Within DFT (PBEsol), PdCo3Nb2 (C2, No. 5) (remark: doubtful: the cell and its end members may not have kept one structure) is found to have an energy of mixing from NbPd2 and NbCo2 in the Immm structure of 67.54 meV/atom. Within DFT (PBEsol), L12 Pt3Cr (Pm-3m, No. 221) (+1.5% biaxial strain in the (001) plane) is found to have a lowest optical phonon at the zone centre (negative if imaginary) of 114.9 cm⁻¹. Within MACE-MPA-0 (machine-learned potential), Al8CoTi2 (P4/mmm, No. 123) is found to have a formation energy of -0.43 eV/atom. Nb3TiCN3 (Pm-3m, No. 221) was studied in HSEsol, where its volume equals 10.2 Å³/atom. Within r2SCAN meta-GGA, Co3Fe2Ge (P-3m1, No. 164) (-3% uniaxial strain along [0001], other dimensions held) is found to have a lowest optical phonon at the zone centre (negative if imaginary) of 185.7 cm⁻¹. ordered Sn0.25Si0.75O2 (Cmmm, No. 65) was studied in r2SCAN meta-GGA, where its volume equals 8.8 Å³/atom. InAl4NAs4 (Imm2, No. 44) was studied in r²SCAN+rVV10, where its formation energy equals -0.58 eV/atom. SnInBr3 (C2/m, No. 12) was studied in BEEF-vdW, where its volume equals 39.1 Å³/atom. Al2Co2Ti (I4/mmm, No. 139) was studied in MACE-MPA-0 (machine-learned potential) (remark: doubtful: it relaxed to a cell whose proportions differ from the given one's by over 8%), where its formation energy equals -0.37 eV/atom. Within HSE06 hybrid DFT, MnAg2AuS4 (I-42m) (+1% biaxial strain in the (001) plane, other dimensions held) is found to have a lowest optical phonon at the zone centre (negative if imaginary) of -36.02 cm⁻¹. Within DFT (PBEsol), Y3Si2 (P4/mbm) is found to have a formation energy of -0.78 eV/atom. Within HSE06 hybrid DFT, ordered Ge0.25Sn0.75 (Cmme, No. 67) is found to have a volume of 33.8 Å³/atom. Within SevenNet-l3i5 (machine-learned potential), Bi2CaS3O (Cm, No. 8) is found to have a volume of 25.4 Å³/atom. LiRbSeO4 (F-43m, No. 216) was studied in WC, where its volume equals 19.5 Å³/atom. Cu4Ti3Si2 (P-62m, No. 189) was studied in r²SCAN+SOC, where its volume equals 13.5 Å³/atom. SnZn2AuSr (I4mm, No. 107) was studied in DFT (PBEsol), where its lowest optical phonon at the zone centre (negative if imaginary) equals 38.22 cm⁻¹. Within PET-MAD-S 1.6 (machine-learned potential), NbW2C (Cmcm) (remark: without LO-TO splitting) is found to have a highest zone-center phonon frequency of 504 cm-1. Within MACE-MPA-0 (machine-learned potential), PbCd2Te3 (Imm2) is found to have a lowest optical phonon at the zone centre (negative if imaginary) of 23.41 cm⁻¹. Within HSE06 hybrid DFT, K3O4Cl (I4/mmm) is found to have a calculated band gap of 0.00 eV. Within HSE06 hybrid DFT, Ga2InSc2N5 (C2/m, No. 12) (on the lattice of Sc2InAl2N5) is found to have a calculated band gap of 3.15 eV. BaCo2Sb2 (I4/mmm) (on the lattice of BaRh2Sb2) was studied in PET-OMat-S (machine-learned potential), where its lowest optical phonon at the zone centre (negative if imaginary) equals 60.57 cm⁻¹. Experimentally, TiO2 (I41/amd) has a thermal conductivity of 13.9 W/(m K) (film, 345 nm, in the basal plane, 295 K, beam-offset time-domain thermoreflectance) and a thermal conductivity of 4.3 W/(m K) (film, 345 nm, along c, 295 K, time-domain thermoreflectance). Experimentally, TiO2 (anatase, I41/amd) has a thermal conductivity of 5.7 W/(m K) (300 nm polycrystalline sputtered film, through-thickness, electrical conductivity below 3 S/m, pulsed light heating thermoreflectance). anatase TiO2 (I41/amd) (+4.5% shear strain between [100] and [001]) was studied in r2SCAN meta-GGA (remark: doubtful), where its mean lattice thermal conductivity at 300 K equals 9.047 W/(m K), its lattice thermal conductivity across the c axis at 300 K equals 10.80 W/(m K), its lattice thermal conductivity along the c axis at 300 K equals 5.536 W/(m K) and its mean lattice thermal conductivity at 300 K with a single isotope of each element equals 9.075 W/(m K). Within DFT (PBEsol), KCsAsH (P3m1, No. 156) is found to have a hole mass (harmonic mean over directions) of 1.328 m_e, an elastic constant C11 of 24.27 GPa, an elastic constant C12 of 12.79 GPa, an elastic constant C13 of 2.97 GPa and an elastic constant C33 of 11.04 GPa. ordered HfS1.5Se0.5 (P-3m1, No. 164) was studied in r²SCAN+D3(BJ), where its lattice constant a equals 7.315 Å, its lattice constant c equals 5.992 Å, its density equals 6.365 g/cm³ and its mean distance to the nearest neighbour equals 2.562 Å.